First-principles data

Within MS-PBEl, RhNbO4 (rhodium niobium oxide) (Cmmm) is found to have a DOS within ~0.2 eV of E_F of 0.135 states/eV per atom. Within r²SCAN, LiBaAgVSe4 (I-4) is found to have a lowest Γ-point phonon frequency excluding acoustic modes (imaginary reported as negative) of 38.42 cm^-1. Rh2As (rhodium arsenide) (Fm-3m) was studied in AM05, where its calculated VBM–CBM gap equals 0.00 eV. CaCo2Si2 (calcium cobalt silicide) (I4/mmm) (+1.2% equibiaxial strain in (001)) was studied in HSE06, where its lowest Γ-point phonon frequency excluding acoustic modes (imaginary reported as negative) equals 211.4 cm^-1. Within OFR2, Ag2Ga2GeO6 (C2/m) is found to have an average volume per atom of 12.6 Å³ per atom. Within r²SCAN, Ta2N (P63/mmc) is found to have an average volume per atom of 13.4 Å³ per atom. Within PET-OMat-S (machine-learned potential), Y8Si5C (I-4) (+2.4% equibiaxial strain in (001)) is found to have a strain energy of 12.98 meV/atom and a half-trace of the in-plane stress tensor (compression negative) of 3.519 GPa. CsEuS2 (cesium europium sulfide) (P63/mmc) was studied in r²SCAN (remark: without LO-TO splitting), where its ω_max(Γ) equals 242 cm^-1. intermetallic Pd7Zn (Fm-3m) was studied in GFN1-xTB (tight binding), where its VRH shear modulus G equals 12.56 GPa, its polycrystalline Young's modulus (Hill) equals 36.46 GPa, its elastic constant C11 equals 135.3 GPa, its elastic constant C12 equals 118.7 GPa, its elastic constant C44 equals 16.55 GPa and its Poisson's ratio (Hill) equals 0.451. ordered Sc0.125Ga0.75Al0.125N (P-42m) was studied in GFN1-xTB (tight binding) (remark: without LO-TO splitting), where its ω_max(Γ) equals 550 cm^-1. Within HISS, IrIn6 (P4/mmm) (-3% biaxial strain in the (110) plane) is found to have a DOS within ~0.2 eV of E_F of 0.400 states/eV per atom and a half-trace of the in-plane stress tensor (compression negative) of -3.386 GPa. Within MS-B86bl, intermetallic SrMg2Zn2 (I4/mmm) is found to have a DOS within ~0.2 eV of E_F of 0.599 states/eV per atom. Within r²SCAN, CsLi2BiBr6 (R-3) (+0.5% biaxial strain in the (10-10) plane) is found to have a static dielectric constant κ of 9.5. Within GGA-PBEsol, ordered Mg0.25Hg0.25Zn0.5S (I-42m) is found to have an electron band mass of 0.17 m0. Within sX-LDA, Ga5Sb3Te3 (Pmm2) (on the lattice of Al5Sb3Te3) is found to have a calculated VBM–CBM gap of 0.35 eV. barium monoaluminate (C2) (uniaxially strained by -2.4% along [001]) was studied in r²SCAN, where its average volume per atom equals 14.8 Å³ per atom. Experiment gives unstrained BaAl2O4 (P6322) a volume of 14.82 Å³/atom (diffraction). LiYNiSi (lithium yttrium nickel silicide) (F-43m) was studied in r²SCAN50, where its average volume per atom equals 14.7 Å³ per atom. intermetallic WPd2 (Immm) was studied in r²SCAN+rVV10+SOC, where its DOS within ~0.2 eV of E_F equals 0.528 states/eV per atom and its mean Fermi speed equals 5.203 10⁵ m/s. CsK3AuCl3 (cesium potassium gold chloride) (Pm-3m) (+3% equibiaxial strain in (111)) was studied in LDA, where its calculated VBM–CBM gap equals 3.68 eV. Within GGA-PBEsol, TlIrS2 (R-3m) is found to have an average volume per atom of 19.8 Å³ per atom. Within MACE-MPA-0+D3(BJ) (machine-learned potential), Zn2SeTe (P3m1) is found to have a VRH shear modulus G of 20.25 GPa, a polycrystalline Young's modulus (Hill) of 54.04 GPa, an elastic constant C11 of 84.50 GPa, an elastic constant C12 of 45.45 GPa, an elastic constant C13 of 31.50 GPa and an elastic constant C33 of 103.9 GPa. Pd4Ni (I4/mmm) (-1% uniaxial strain along [110]) was studied in MEAM (force field), where its lowest Γ-point phonon frequency excluding acoustic modes (imaginary reported as negative) equals 79.85 cm^-1. Within r²SCAN, Cs2AcLaS3O (Pm) is found to have a ρ of 4.845 g/cm3, a mean nearest-neighbour (NN) spacing of 2.883 angstrom, a cell parameter a of 7.371 angstrom, a b of 4.212 angstrom, a lattice parameter c of 8.521 angstrom and an angle β between the conventional lattice vectors a and c of 105.4 °. Within PET-OMAD-S (machine-learned potential), MgCuP (magnesium copper phosphide) (P4/nmm) is found to have a bulk modulus B of 93 GPa. ordered KGa0.5In0.5O2 (P2/m) was studied in GW (G0W0 from HSE06), where its calculated minimum direct energy gap equals 4.971 eV. GaAlNAs (P2221) (-1% equibiaxial strain in (010)) was studied in GGA-PBEsol, where its strain energy equals 1.507 meV/atom and its half-trace of the in-plane stress tensor (compression negative) equals -1.524 GPa. In3AlAs2Sb2 (Cmm2) was studied in BEEF-vdW, where its bulk modulus B equals 42 GPa. Within HSE06, ordered BeS0.5Te0.5 (I-42d) (+3.6% equibiaxial strain in (001)) is found to have a calculated minimum direct energy gap of 2.647 eV. intermetallic V2Ru3Zn (P4/mmm) (uniaxially strained by -2.4% along [001], zero transverse strain) was studied in AM05, where its DOS within ~0.2 eV of E_F equals 0.675 states/eV per atom. ordered HgS0.25Se0.5Te0.25 (P2/m) was studied in r²SCAN, where its average volume per atom equals 24.2 Å³ per atom. intermetallic Sc2ZrAg3 (P4/mmm) was studied in MACE-MPA-0 (machine-learned potential), where its bulk modulus B equals 77 GPa. Ga7N2P2As3 (R3m) (-0.75% biaxial strain in the (0001) plane) was studied in GGA-PBEsol, where its strain energy equals 1.183 meV/atom and its half-trace of the in-plane stress tensor (compression negative) equals -1.371 GPa.